Computed values

Sr3Au9Ag2 (space group C2/m), neutral B interstitial, 28-atom cell, from the pure elements by MACE-MPA-0 (machine-learned potential) (remark: doubtful) -> defect formation energy 1.51 eV
CeAgPb (space group P63mc) by SCAN+rVV10 -> density of states within about 0.2 eV of the Fermi level 0.231 states/eV per atom, spin polarisation near the Fermi level 55.06 %, largest spin moment on one atom 0.992 μB
Ti5Rh4Pt (space group P4/mmm) by hybrid DFT (HSE06) -> theoretical band gap 0.00 eV
CoSn2 (space group I4/mcm), Ni replacing Sn (Ni_Sn), doped with 25% nickel by DFT (r2SCAN) -> density of states within about 0.4 eV of the Fermi level 0.701 states/eV per atom
Cu2HfSe2S (space group P21/m) by DFT (r2SCAN) -> density 6.828 g/cm³, mean distance to the nearest neighbour 2.348 Å, lattice constant a 6.177 Å, lattice constant b 3.753 Å, lattice constant c 10.41 Å, β of the conventional cell 92.32 °
Sc2InGa2N5 (space group C2/m) by DFT-PBEsol -> volume 10.8 Å³ per atom
BaSr3Ir2O9 (space group P-3m1) by DFT (r2SCAN) -> net moment 0.27 μB per atom
BaTa2Se3S3 (space group Cm) by PET-MAD-S 1.6 (machine-learned potential) -> shear modulus (Hill average) 15.40 GPa, Young's modulus (Hill average) 40.84 GPa, highest zone-centre vibration of the computed cell 399.3 cm⁻¹, Poisson's ratio (Hill average) 0.326, longitudinal speed of sound in a polycrystal 3.311 km/s, transverse speed of sound in a polycrystal 1.683 km/s
SnSi2 (space group P2/m), neutral interstitial H atom (H_i), Si-rich environment, 24 atoms per supercell by vdW-DF3-opt1 (remark: doubtful: it includes the strain energy of another functional's geometry) -> defect formation energy 0.95 eV
GaAl2P2Sb (space group I-4m2) by DFT-PBEsol -> mean electron mass 0.35 electron masses
LiRaAgAs2 (space group F222) by LAK -> density of states within about 0.4 eV of the Fermi level 0.117 states/eV per atom
MgZnGa4O8 (space group C2/m), neutral vacancy on the Ga sublattice (V_Ga) (4-fold site), periodic cell with 28 atoms by DFT (r2SCAN) -> theoretical widest gap near the Fermi level 1.748 eV, theoretical gap between filled and empty levels 0.000 eV [measured: undoped MgZnGa4O8 (alloy, Fd-3m): band gap = 4.75 eV (optical absorption)]
Sc6Ag5Sn, (001) film, ~7 Å thick ({110} of the parent cubic lattice), outermost Ag replaced by Cu by DFT (r2SCAN) (remark: doubtful) -> density of states within about 0.2 eV of the Fermi level 1.047 states/eV per atom
Ti2MoAl5 (space group P4/mmm), Zr replacing Ti (Zr_Ti) (site 2 of 2), substitution level 1/8 by DFT (r2SCAN) -> lattice constant a 3.891 Å, lattice constant c 8.247 Å, mean distance from the doped site to its 12 nearest neighbours 2.853 Å, change in volume per atom 1.238 %
KMgAgSe2 (space group P2/c) by MGGAC -> hole mass (harmonic mean over directions) 0.640 m_e
IrPtSi (space group P4/nmm) by HSE12 -> density of states within about 0.4 eV of the Fermi level 0.272 states/eV per atom